DFT results

Formula & Space group & System & Theory & Remark & Mean atomic volume [Å3/atom] & experiment \\
\hline
NbTaO₂Br₄I₂ & Cm & -0.8% axial strain in the [001] direction & SevenNet-0+D3(BJ) (machine-learned potential) & - & 27.4 & - \\
C54 Al₂Ru & - & - & DFT (PBEsol) & - & 13.7 & - \\
ScIn₂N₃ (scandium indium nitride) & P3̄m1 & (0001) biaxial strain, ε = -1.5% & MS2 & - & 12.0 & - \\
ScLaNa₂SeS₃ & Pm & - & r²SCAN+rVV10 & - & 23.2 & - \\
Hg2Mg4SeTe5 & P3m1 & +0.8% uniaxial strain along [11-20] & PET-OMat-S (machine-learned potential) & - & 34.3 & - \\
alpha-V₂Zn₂O₇ & - & - & DFT (PBEsol) & - & 13.2 & V2Zn2O7 (C2/m): volume 12.71 Å³/atom (diffraction) \\
Mn4BC & I422 & - & DFT-LDA & - & 8.2 & - \\
Hf₃Se (hafnium selenide) & Cmcm & - & HSEsol & - & 19.5 & - \\
rock-salt SrO & Fm3̄m & - & OFR2 & - & 16.9 & volume 14.99 Å³/atom (diffraction) \\
B₂NAs & Pmn2₁ & - & MACE-MPA-0 (machine-learned potential) & doubtful: it relaxed to a cell whose proportions differ from the given one's by over 8% & 9.8 & - \\
half-Heusler MgCuSb & F4̄3m & - & HSE06 hybrid DFT & - & 19.9 & volume 19.55 Å³/atom (diffraction) \\
V & Fddd & - & OFR2 & - & 13.3 & V (Im-3m): volume 13.85 Å³/atom (diffraction) \\
GeSc₄STe₆ & P3̄m1 & - & rVV10 & - & 28.6 & - \\
Lu2BiAsO8 & C2 & +1.2% biaxial strain in the (001) plane & DFT (PBEsol) & doubtful: the cells may differ in a second way, such as a distortion that only some of them made, so their differences needn't come from the stated change & 12.1 & - \\
InBPSb & P2₁/m & - & DFT (PBEsol) & - & 20.6 & - \\
SiGe & P3m1 & at 1.5 GPa & PET-OMAD-S (machine-learned potential) & - & 20.8 & - \\
AlN (aluminum nitride) & Fm3̄m & (001) biaxial strain, ε = +2.4% & DFT (PBEsol) & - & 8.5 & unstrained AlN (P63mc): volume 10.43 Å³/atom (diffraction) \\
Sn₆Se₂Te₃S & C2 & - & PET-MAD-S 1.6 (machine-learned potential) & doubtful: the cells may differ in a second way, such as a distortion that only some of them made, so their differences needn't come from the stated change & 30.2 & - \\
Mg2AsP3 & C2 & - & HSEsol+SOC & - & 21.6 & - \\
AlGa₃BSb₅ & Imm2 & - & PET-MAD-S 1.6 (machine-learned potential) & - & 26.6 & - \\
Nb₂Se₅ (niobium selenide) & C2/c & - & HSE12s & - & 24.9 & - \\
PtRhB₂ (platinum rhodium boride) & I4̄m2 & under an applied pressure of 3 GPa & r²SCAN+D3(BJ)+SOC & - & 13.0 & - \\
AuMnSb & P4/nmm & - & r2SCAN meta-GGA & not the ground state; doubtful & 22.8 & AuMnSb (F-43m): volume 21.58 Å³/atom (diffraction) \\
HfK₂Cl₂I₄ & C2/m & -2.4% axial strain in the [001] direction & r2SCAN meta-GGA & - & 37.3 & - \\
SrCa₂In₂As₄ (strontium calcium indium arsenide) & C2/m & - & r2SCAN meta-GGA & - & 29.2 & - \\
AlGe2Sb & I-42d & +0.8% biaxial strain in the (001) plane & DFT (PBEsol) & - & 26.5 & - \\
intermetallic CuAuIn₄ & P4/mmm & - & DFT (PBEsol) & - & 21.9 & - \\
SnGePb₄ & P3m1 & - & HSE06 hybrid DFT & - & 37.2 & - \\
Sn₂Ge₃Se₂Te₂S & Cm & - & DFT (PBEsol) & - & 25.2 & - \\
TiO₂-II & Pbcn & - & DFT-LDA & - & 9.9 & TiO2 (P42/mnm): volume 10.41 Å³/atom (diffraction) \\
In₆Sr₄O₁₂Te & I4̄3m & - & HSE06 hybrid DFT & - & 23.3 & - \\
Ca2NI & P63/mmc & at 0.5 GPa & r2SCAN meta-GGA & - & 22.5 & - \\